Compound & Symmetry & System & Theory & Remark & Result & experiment \\
\hline
BaAl2O4 & P6322 & -1.5% uniaxial strain along [0001] & PBEsol+D3(BJ) & - & calculated band gap 3.9 eV & unstrained BaAl2O4 (P63): band gap 5.8 eV (approximate) \\
tetragonal SnSi$_7$C$_8$ & P$\bar{4}$m2 & - & DFT-PBEsol & - & bulk modulus 209 GPa & - \\
tetragonal MgBeSe$_2$ & I$\bar{4}$2d & - & DFT-PBEsol & - & electron effective mass 0.38 m_e & - \\
Sn2GeSSe5 & P3m1 & +3.6% shear strain between [11-20] and [1-100] & DFT (LDA) & without LO-TO splitting & highest zone-center phonon 312 cm-1 & - \\
HfSn2Te6 & P-3m1 & - & rev-vdW-DF2 & without LO-TO splitting & highest zone-center phonon 172 cm-1 & - \\
Sc2Zn2AsSbO2 & P4mm & - & DFT (LDA) & - & density of states within about 0.2 eV of the Fermi level 0.267 states/eV per atom & - \\
Re3SnGe2 & P6/mmm & - & rSCAN & doubtful & density of states within about 0.2 eV of the Fermi level 0.774 states/eV per atom & - \\
monoclinic cadmium stannate & C2/m & - & DFT-HSE06 & - & calculated smallest direct gap 2.014 eV & - \\
NbTa₂AsSb₂ & No. 38 & - & PET-OMAD-S (machine-learned potential) & without LO-TO splitting & highest zone-center phonon 257 cm-1 & - \\
ScRuNiIn & F-43m & - & r²SCAN+rVV10 & - & formation energy -0.4 eV/atom & - \\
CdI2-type tin diselenide & - & biaxial ε$_∥$ = +3%, (0001) plane & HSE06+D3(BJ) & - & calculated band gap 1.1 eV & unstrained SnSe2 (P-3m1): band gap 1.23 eV (piezoreflectance and absorption) \\
trigonal Bi$_2$STeCl$_2$ & P3m1 & -1% [0001] uniaxial strain & HSE06+D3 & without LO-TO splitting & highest zone-center phonon 252 cm-1 & - \\
monoclinic In$_3$GaN$_2$As$_2$ & Cm & biaxial ε$_∥$ = -1%, (010) plane & DFT-PBEsol & - & lowest optical phonon at the zone centre (negative if imaginary) 41.11 cm⁻¹ & - \\
orthorhombic HgBe$_3$Te$_4$ & Amm2 & - & DFT-PBEsol & - & lowest optical phonon at the zone centre (negative if imaginary) 27.02 cm⁻¹ & - \\
InGaBi2 & I-42d & - & DFT-r2SCAN & without LO-TO splitting & highest zone-center phonon 179 cm-1 & - \\
trigonal Hf$_2$TiS$_2$Se$_4$ & P3m1 & - & MGGAC & - & calculated smallest direct gap 0.585 eV & - \\
TiZnNi6 & Cmmm & - & DFT-r2SCAN & - & volume 11 Å³/atom & - \\
tetragonal HfTa$_3$Cr$_8$ & P$\bar{4}$m2 & - & DFT-HSE06 & - & formation energy 0.6 eV/atom & - \\
orthorhombic K$_2$Li$_4$BiSb & Pmm2 & -0.75% [001] uniaxial strain & MACE-MPA-0 (machine-learned potential) & without LO-TO splitting & highest zone-center phonon 375 cm-1 & - \\
tetragonal LiCuGa$_2$Se$_4$ & I$\bar{4}$2m & +0.5% [100] uniaxial strain & DFT-HSE06 & - & lowest optical phonon at the zone centre (negative if imaginary) 72.12 cm⁻¹ & - \\
orthorhombic Al$_5$P$_3$Se$_3$ & Pmm2 & - & HLE16 & - & hole mass (harmonic mean over directions) 1.257 m_e & - \\
orthorhombic MnNiO$_2$ & Cmmm & pressurized to 8 GPa & DFT-HSE06 & - & magnetic moment 1.2 μB/atom & - \\
tetragonal TiTaSb & I4/mmm & - & HSE03 & - & density of states within about 0.2 eV of the Fermi level 0.462 states/eV per atom & - \\
rhombohedral ZnAl & R$\bar{3}$m & - & DFT-HSE06 & without LO-TO splitting & highest zone-center phonon 298 cm-1 & - \\